{"compound": "trigonal PoBiBr", "space_group": "P3m1", "method": "r²SCAN+rVV10", "m_e* [m0]": 0.13}
{"compound": "orthorhombic SnTiO3", "space_group": "Amm2", "method": "MACE-MPA-0 (machine-learned potential)", "E_form [eV per atom]": -2.43}
{"compound": "orthorhombic InSb", "space_group": "Cmcm", "system": "+0.5% (010) biaxial strain", "method": "PET-MAD-S 1.6 (machine-learned potential)", "mean atomic volume [Å³ per atom]": 28.7, "measured": "unstrained InSb (F-43m): volume 34.12 Å³/atom (diffraction)"}
{"compound": "orthorhombic AuNi2Sn2", "space_group": "Pmma", "method": "DFT (r2SCAN)", "mean atomic volume [Å³ per atom]": 16.6}
{"compound": "orthorhombic Cs3RbOCl2", "space_group": "Immm", "method": "MACE-MPA-0 (machine-learned potential)", "polycrystalline shear modulus in the Voigt-Reuss-Hill approximation [GPa]": 6.94, "VRH Young's modulus [GPa]": 17.99, "Hill-averaged Poisson ratio": 0.296, "longitudinal sound velocity v_l (polycrystalline) [km/s]": 2.630, "S-wave velocity of the polycrystalline material [km/s]": 1.414, "Debye temperature from elastic wave velocities [K]": 138.6}
{"compound": "tetragonal Ca5PdCu4", "space_group": "P4/mmm", "system": "constrained to the Ca5PdAg4 lattice", "method": "hybrid DFT (HSE06)", "density of electronic states g(E) within roughly 0.2 eV on either side of the Fermi level [states/eV per atom]": 0.485}
{"compound": "1T-SiTe2", "space_group": "P-3m1", "system": "-1.5% uniaxial deformation along [11-20]", "method": "BEEF-vdW", "density of electronic states g(E) within roughly 0.2 eV on either side of the Fermi level [states/eV per atom]": 0.462, "⟨v_F⟩ [10⁵ m/s]": 5.177, "E_strained − E_unstrained [meV per atom]": 0.823, "uniaxial stress (tension positive) [GPa]": -0.691}
{"compound": "EuOBr", "space_group": "P4/nmm", "system": "+2.4% uniaxial strain along [001], other dimensions held", "method": "rev-vdW-DF2", "average nearest-neighbour interatomic distance [Å]": 2.601, "shortest bond length from Eu to its first coordination sphere [Å]": 2.302, "d_max from Eu to its first coordination shell [Å]": 2.302}
{"compound": "tetragonal V2MoAl", "space_group": "P4_2/mmc", "system": "-1.5% uniaxial deformation along [110]", "method": "WC", "theoretical energy band gap [eV]": 0.00}
{"compound": "monoclinic benzene (C6H6)", "system": "pressure: 1 GPa", "method": "r²SCAN+D3(BJ)", "mean atomic volume [Å³ per atom]": 8.4, "measured": "C6H6 (P21/c) at ambient pressure: volume 9.30 Å³/atom (298 K, diffraction)"}
{"compound": "C6H7NS3", "space_group": "P21/m", "method": "HSE06+D3", "m_e* [m0]": 1.76}
{"compound": "BaMg2P2O8", "space_group": "P-3", "method": "SevenNet-0 (machine-learned potential)", "E_form [eV per atom]": -2.77}